Simulation summary

SrHfP2O8 (space group P-3m1) was studied in HSE06, where its calculated E_gap equals 6.06 eV.

MoCr3Al2C2 (space group P3m1) (-0.5% biaxial strain in the (10-10) plane) was studied in HSE06, where its calculated E_gap equals 0.00 eV.

Co5Ni3Pt2 (space group Amm2) (+4.5% shear strain between [010] and [001]) was studied in HSE06, where its calculated E_gap equals 0.00 eV.

Within r²SCAN, Pb2GeBeTe4 (space group Cmmm) (remark: doubtful: the gap is so narrow that the bands may be crossed or inverted) is found to have a calculated E_gap of 0.04 eV.

Within QSGW, ScBN2 (space group R3m) is found to have a calculated E_gap of 4.21 eV.

Within N12, MgIr2O6 (space group P-421m) is found to have a calculated E_gap of 0.00 eV.

Within optB88-vdW, AuNi2InSn4 (space group P-3m1) (+1% biaxial strain in the (11-20) plane) is found to have a calculated E_gap of 0.00 eV.

Within GW (G0W0@HSE06), SiBiSe3 (space group R-3) is found to have a calculated E_gap of 1.73 eV.

Within HSE06+D3, C6N6O3 (space group P21) is found to have a calculated E_gap of 3.89 eV.

strontium hafnate (SrHfO3) (space group Cmcm) (+2% uniaxial strain along [100]) was studied in HSEsol, where its calculated E_gap equals 4.91 eV. Experimentally, unstrained SrHfO3 (cubic perovskite, Pm-3m) has a band gap of 6.1 eV.

Within HSE06, silicon diphosphide (SiP2) (space group Pa-3) (on the lattice of GeP2) is found to have a calculated E_gap of 0.00 eV. In experiments on unstrained SiP2 (Pnma), the optical gap is 2.06 eV (5.5 K, A-exciton photoluminescence).

Within PBEsol, MnPd2Li (space group Fm-3m) is found to have a calculated E_gap of 0.00 eV.

Within r²SCAN0, Zn2OCl2 (space group Fddd) (+0.5% uniaxial strain along [001]) is found to have a calculated E_gap of 4.99 eV.

Within OFR2, orthorhombic TaNi3 (-1% biaxial strain in the (001) plane) is found to have a calculated E_gap of 0.00 eV.

CCl2F3I (space group Cmce) (-2.4% uniaxial strain along [001]) was studied in rVV10, where its calculated E_gap equals 1.83 eV.

Within M06-SX, TaPdCuIn (space group F-43m) is found to have a calculated E_gap of 0.00 eV.